ordered AlIn0.5Ga0.5O3 in R3 / MACE-MPA-0 (machine-learned potential) / atomic volume: 10.0 Å³ per atom
ZnFeO2 in Pmmm / DFT (PBE) / enthalpy of formation: -1.04 eV per atom
PbSnSTe in R3m, biaxially strained by -1.5% in the (0001) plane / DFT-LDA / calculated energy gap: 0.00 eV
B3PAs2 in Imm2, biaxially strained by +0.8% in the (100) plane / r2SCAN meta-GGA / distance from arsenic to the furthest atom in its first coordination sphere: 2.092 Å / lattice strain Δd/d0 of the (100) planes: -0.195 %
Sr2InSbO6 in P4/mmm / DFT-LDA / calculated energy gap: 0.19 eV [experiment: Sr2InSbO6 (P21/c): optical gap = 4.0 eV (roughly, leaving aside a weak absorption at lower energies, at room temperature, by diffuse reflectance, on a powder)]
CdNiSe2 in R3m, biaxially strained by +0.8% in the (0001) plane / r2SCAN meta-GGA / DOS within ~0.2 eV of EF: 0.467 states/eV per atom / ⟨vF⟩: 3.424 10⁵ m/s / degree of spin polarisation around EF: -31.95 % / largest local magnetic moment (spin contribution): 1.179 μ_B
Ni6GaAl in P4/mmm, +2% biaxial strain in the (001) plane / DFT (PBEsol) / total magnetic moment per atom: 0.17 μB per atom
Mn3Co3Ni2N2 in P4mm / optB88-vdW (remark: doubtful: it includes the strain energy of another functional's geometry) / enthalpy of formation: -0.10 eV per atom
CoAl in P2/m / WC / DOS within ~0.2 eV of EF: 0.690 states/eV per atom / degree of spin polarisation around EF: -19.39 % / largest local magnetic moment (spin contribution): 0.720 μ_B
Pb2HfSnO6 in P4/mmm / r²SCAN+rVV10 / CBM effective mass: 0.29 mₑ
ordered Hg0.25Zn0.75Se0.5Te0.5 in P3m1, biaxially strained by -1.5% in the (0001) plane / DFT (PBE) / atomic volume: 27.6 Å³ per atom
CaRuO2Se in P4/mmm, under 15 GPa / PW91 (remark: doubtful) / total magnetic moment per atom: 0.00 μB per atom
Sn2CO6 in C222 / revPBE (remark: doubtful: it includes the strain energy of another functional's geometry) / enthalpy of formation: -0.81 eV per atom
Y3TlZnP4 in P-43m, +1.6% uniaxial strain along [111], other dimensions held / DFT (PBE) / orientationally averaged effective hole mass (harmonic average): 0.840 mₑ / E_strain: 1.046 meV atom⁻¹ / longitudinal stress in uniaxial tension (+) or compression (−): 0.802 GPa
Al6Se5S in Cm / PET-OMat-S+D3(BJ) (machine-learned potential) / enthalpy of formation: -0.69 eV per atom
ordered K0.5Na0.5ZnF3 in Fm-3m, uniaxial strain ∥ [001]: -3% / LAK / calculated energy gap: 4.13 eV